| Compound | Symmetry | System | Method | Result | measured |
|---|---|---|---|---|---|
| tetragonal ordered In0.5Al0.5P | P-4m2 | - | GGA-PBE | calculated widest gap near the Fermi level 1.568 eV; calculated gap between filled and empty levels 1.568 eV | In0.5Al0.5P (zincblende random alloy, F-43m): smallest direct gap 2.6 eV (film, low-temperature optical absorption) |
| Ti2CN | R-3m | (11-20) surface, 8.9 Å film | PET-OMAD-S (machine-learned potential) | surface energy 3.52 J/m2 | - |